First-principles data

1. Co2MnGe in Fm-3m, No. 225: LDA density of states N(E) averaged over approximately EF ± 0.2 eV 0.351 states/eV per atom, ⟨vF⟩ 4.642 10⁵ m/s, spin polarisation near the Fermi level 71.38 %, largest single-site spin moment (m_max) 2.912 μ_B, magnetocrystalline anisotropy energy E_MCA (positive favors an easy axis) 0.000 meV atom⁻¹, E_MCA/V (easy axis positive) 0.000 MJ/m³ [measured: ordered moment = 3.25 μB (for Mn, XMCD)]
2. AlV2N in P63/mmc, No. 194, using the Ti2AlN cell parameters: HSEsol density of states N(E) averaged over approximately EF ± 0.2 eV 0.506 states/eV per atom
3. RuOCl2 in Immm, at 4 GPa: r2SCAN+rVV10 density of states N(E) averaged over approximately EF ± 0.2 eV 0.238 states/eV per atom, ⟨vF⟩ 7.377 10⁵ m/s
4. SnCuAg in I4/mmm, No. 139: PBEsol density of states N(E) averaged over approximately EF ± 0.2 eV 0.321 states/eV per atom
5. Ag2Te2Se in C2/m: r2SCAN density of states N(E) averaged over approximately EF ± 0.2 eV 0.524 states/eV per atom
6. C54-TiSi2, shear strain of +2.25% between the [100] and [001] directions: HSE12s density of states N(E) averaged over approximately EF ± 0.2 eV 0.278 states/eV per atom
7. ZnAuY2 in Fm-3m, No. 225: r2SCAN density of states N(E) averaged over approximately EF ± 0.2 eV 0.609 states/eV per atom, ⟨vF⟩ 4.895 10⁵ m/s
8. PbTaCa2O6 in R3, No. 146: AM05 (remark: doubtful: the average over energy may be far from the value at the Fermi level itself, and can even change the other way) density of states N(E) averaged over approximately EF ± 0.2 eV 0.362 states/eV per atom
9. GaAgCu4 in Cmmm, No. 65: r2SCAN density of states N(E) averaged over approximately EF ± 0.2 eV 0.285 states/eV per atom
10. CaRhCoP2 in I-4m2, -0.75% biaxial strain in the (100) plane: N12 density of states N(E) averaged over approximately EF ± 0.2 eV 0.635 states/eV per atom, spin polarisation near the Fermi level 8.61 %, largest single-site spin moment (m_max) 0.434 μ_B
11. SnGeC4 in Cm, No. 8: AM05 density of states N(E) averaged over approximately EF ± 0.2 eV 0.177 states/eV per atom
12. Al3NiPt2 in P-4m2, No. 115, at p = 8 GPa: PBEsol density of states N(E) averaged over approximately EF ± 0.2 eV 0.478 states/eV per atom
13. NiPt2Si3 in R3m, No. 160, under biaxial strain of -3% in the (11-20) plane: LDA density of states N(E) averaged over approximately EF ± 0.2 eV 0.431 states/eV per atom
14. CaInF6 in Fm-3m: LDA density of states N(E) averaged over approximately EF ± 0.2 eV 1.531 states/eV per atom, second-order elastic constant C11 151.1 GPa, second-order elastic constant C12 18.57 GPa, second-order elastic constant C44 0.28 GPa
15. WC-type NbN: LDA density of states N(E) averaged over approximately EF ± 0.2 eV 0.129 states/eV per atom
16. Ti3Ru in Fm-3m, at 10 GPa: PBEsol density of states N(E) averaged over approximately EF ± 0.2 eV 1.642 states/eV per atom, ⟨vF⟩ 3.334 10⁵ m/s, largest single-site spin moment (m_max) 0.000 μ_B